Q: What does DFT (r2SCAN) give for SnGeO4 [Cmmm]?
A: The mean atomic volume is 10.7 Å3/atom.

Q: What does r2SCAN+rVV10 give for P4O6 [P21/m]?
A: The mean atomic volume is 14.8 Å3/atom.
Measurements on it find a volume of 16.60 Å³/atom (diffraction).

Q: What does DFT (r2SCAN) give for KCuTiSe3 [Cmcm]?
A: The mean atomic volume is 22.8 Å3/atom.

Task: estimate the DFT (r2SCAN) result for zirconium monogermanide [Cmcm].
Answer: mean atomic volume 18.8 Å3/atom

Task: estimate the DFT (r2SCAN) result for Sr2SiO3Cl2 [I4/m].
Answer: mean atomic volume 18.7 Å3/atom

Q: What does DFT (r2SCAN) give for MnCoSi2 [P21]?
A: The mean atomic volume is 11.1 Å3/atom.

Task: estimate the DFT (r2SCAN) result for Hf2(CN2)N2 [P-3m1].
Answer: mean atomic volume 12.3 Å3/atom

Task: estimate the DFT (r2SCAN) result for BaBS3 [P21/c].
Answer: mean atomic volume 25.9 Å3/atom